Computed values

Pb2AlVO6 [P4/mmm] (at 4 GPa) was studied in DFT-PBE, where its mean density of states in a window of roughly ±0.2 eV centred on EF equals 0.073 states/eV per atom.
RuCoAl2 [Fm-3m] was studied in WC (remark: doubtful), where its mean density of states in a window of roughly ±0.2 eV centred on EF equals 0.534 states/eV per atom.
Within DFT (LDA), PbGe2C [P3m1] (at 2 GPa) is found to have a mean density of states in a window of roughly ±0.2 eV centred on EF of 0.452 states/eV per atom.
Cd3Cu5 [Pmm2] (on the lattice of Cd3Zn5) was studied in revPBE+D3, where its mean density of states in a window of roughly ±0.2 eV centred on EF equals 0.343 states/eV per atom.
Mn2PdZn [P4/mmm] was studied in AM05 (remark: not the ground state), where its mean density of states in a window of roughly ±0.2 eV centred on EF equals 0.655 states/eV per atom, its Fermi velocity averaged over the Fermi surface equals 4.144 10⁵ m/s, its spin polarisation in the vicinity of the Fermi level equals -42.92 % and its largest on-site spin moment equals 3.599 Bohr magnetons.
BaMnSb2 [I4/mmm] (+3.6% shear strain between [110] and [001]) was studied in DFT-PBE (remark: not the ground state), where its mean density of states in a window of roughly ±0.2 eV centred on EF equals 0.816 states/eV per atom, its spin polarisation in the vicinity of the Fermi level equals -15.93 %, its largest on-site spin moment equals 3.742 Bohr magnetons, its elastic strain energy equals 2.875 meV per atom and its σ_shear equals 0.827 GPa. Experimentally, BaMnSb2 (I4/mmm) has an ordered moment of 3.95 μB (for Mn, at 4 K, by neutron diffraction, on a single crystal).
Within DFT-PBE, HgInAl [F-43m] is found to have a mean density of states in a window of roughly ±0.2 eV centred on EF of 0.375 states/eV per atom, a Fermi velocity averaged over the Fermi surface of 10.94 10⁵ m/s, a shear modulus (VRH average) of 3.87 GPa, an E_Hill of 11.26 GPa, an elastic tensor component C11 of 45.95 GPa and an elastic tensor component C12 of 37.99 GPa.
Within rSCAN, V2O2Se [I4_1md] (at 4.5 GPa) is found to have a mean density of states in a window of roughly ±0.2 eV centred on EF of 0.598 states/eV per atom, a spin polarisation in the vicinity of the Fermi level of 70.89 % and a largest on-site spin moment of 1.538 Bohr magnetons.
Within LAK, TaNb2VN4 [R3m] is found to have a mean density of states in a window of roughly ±0.2 eV centred on EF of 0.579 states/eV per atom.
Within optB88-vdW, NiAs-type IrSn is found to have a mean density of states in a window of roughly ±0.2 eV centred on EF of 0.399 states/eV per atom and a Fermi velocity averaged over the Fermi surface of 7.695 10⁵ m/s.
Within DFT (LDA), ZrTe [P-6m2] (remark: doubtful) is found to have a mean density of states in a window of roughly ±0.2 eV centred on EF of 0.145 states/eV per atom.
Within DFT-PBE, Hf2RuNb2N5 [R3m] (remark: doubtful) is found to have a mean density of states in a window of roughly ±0.2 eV centred on EF of 0.267 states/eV per atom.